Calculated properties

InGa3PBi3 (space group P3m1) by HSE06 => atomic volume 30.4 Å³/atom
FeB (space group P-6m2), +0.75% biaxial strain in the (11-20) plane by HSE06 => atomic volume 7.9 Å³/atom [experimental value: unstrained FeB (Pnma): volume 8.23 Å³/atom (300 K, diffraction)]
V4ReMo3 (space group Fmmm) by PBEsol => atomic volume 14.0 Å³/atom
Zr3N2 (space group R-3m), at 3 GPa by r2SCAN+SOC => atomic volume 14.3 Å³/atom
Sc2O2ClBr (space group P4mm) by MACE-MPA-0 (machine-learned potential) => atomic volume 19.1 Å³/atom
Ti2AgAl3 (space group Cmmm), under biaxial strain of +0.75% in the (010) plane by HSE06 => atomic volume 16.2 Å³/atom
InAl2BP4 (space group Amm2) by BEEF-vdW => atomic volume 19.8 Å³/atom
wurtzite indium monoantimonide, under biaxial strain of -1.5% in the (0001) plane by PET-OMAD-S (machine-learned potential) => atomic volume 33.9 Å³/atom [experimental value: unstrained InSb (F-43m): volume 33.98 Å³/atom (diffraction)]
ordered Hf0.75Zr0.25O2 (space group P2/m) by SevenNet-0+D3(BJ) (machine-learned potential) => atomic volume 12.7 Å³/atom
ZrTa2Pd3Zn6 (space group Imm2) by r2SCAN => atomic volume 15.4 Å³/atom
ordered MgS0.2Te0.8 (space group I-4) by HSE06 => atomic volume 31.2 Å³/atom
TiRu3 (space group Pm-3m) by LDA => atomic volume 13.5 Å³/atom
α′-Ag3In by BEEF-vdW => atomic volume 19.8 Å³/atom [experimental value: volume 17.79 Å³/atom (diffraction)]
BeHgSn2As4 (space group I-42m) by MACE-MPA-0 (machine-learned potential) => atomic volume 25.8 Å³/atom
Ta3Ga2B2 (space group Immm) by GAM => atomic volume 13.0 Å³/atom
ScTiCo4 (space group F-43m) by optB88-vdW => atomic volume 12.6 Å³/atom